According to r2SCAN, Li₄MgS₇Sn₂ in Cc has a volume of 22.3 Å³/atom. According to PBE, B₄CCeTa₄ in Immm has a net moment of 0.00 μB/atom. According to r2SCAN, barite-type barium fluoroberyllate has a net moment of 0.00 μB/atom. At the r2SCAN level, Li2ZrBr6 in P-31c shows a density of 3.98 g/cm³, an energy above competing phases of 28 meV/atom and a cohesive energy of 3.53 eV/atom. At the r2SCAN+rVV10 level, KTl8InS6 in I4/m shows an energy of formation of -0.57 eV/atom. At the r2SCAN+rVV10 level, F₆K₂MgNi in P4/mmm shows a net moment of 0.00 μB/atom. At the r2SCAN level, K₂NiP₂ in Cmcm shows a volume of 24.4 Å³/atom. In experiments on it, the volume is 24.76 Å³/atom (diffraction). According to HSE06, GaLiSSe in Pna2₁ has an energy of formation of -1.10 eV/atom. At the HSE06 level, Cu2CdO2 in P41212 shows a theoretical band gap of 1.30 eV. At the r2SCAN+rVV10 level, potassium triborate in C2/c shows a shear modulus of 28 GPa and a Young's modulus of 69 GPa. At the r2SCAN+U+rVV10 level, Cl₉Cs₃Mo₂ in P6₃/mmc shows a net moment of 0.00 μB/atom. At the r2SCAN level, Mg₂NiZn in C2/m shows an energy of formation of -0.11 eV/atom. At the PBE level, BHfIr in P2₁3 (no spin) shows an energy of formation of -0.74 eV/atom. According to r2SCAN+D4, AuBrI₂ in P-1 has an energy of formation of -0.10 eV/atom. According to r2SCAN+rVV10, chalcopyrite cadmium germanium diarsenide has a net moment of 0.00 μB/atom. At the r2SCAN, for the best-conducting or the mean polarisation level, N₃PaTa in Cmcm (wavelength: 633, thickness: 10) (remark: above a zero of ε1 at 1.13 eV that is too damped to count) shows an energy of the lowest plasmon for the best-conducting or the mean polarisation of 16.57 eV. At the r2SCAN level, Sc3Ir2PdAl3 in P-62m shows a density of 7.60 g/cm³, an energy above competing phases of 81 meV/atom, a cohesive energy of 5.52 eV/atom and a states at Fermi level of 0.61 per eV per atom. At the an optimally tuned hybrid (PBE-based) level, CsRbHgCl4 in Ama2 shows a tuned share of exact exchange at short range of 42.7 % and a spread of the Wannier function that it's tuned on of 5.05 Å². At the HSE06 level, LiNdO2 in P21/c (remark: 4f levels left out) shows a theoretical band gap of 5.10 eV. According to r2SCAN+rVV10, Bi2O3 in C2/m has an energy of formation of -1.25 eV/atom. As measured, Bi2O3 (P21/c) has a formation enthalpy of -1.19 eV/atom. According to r2SCAN, CsLiO₈Re₂ in P-3m1 has a volume of 19.1 Å³/atom. According to r2SCAN, LaCo2Al3 in Cmcm has a volume of 17.0 Å³/atom. According to PBE, AcPt3B in P4mm has a net moment of 0.00 μB/atom. According to r2SCAN+rVV10, Rb2CuGaI6 in P1 has an energy of formation of -0.93 eV/atom.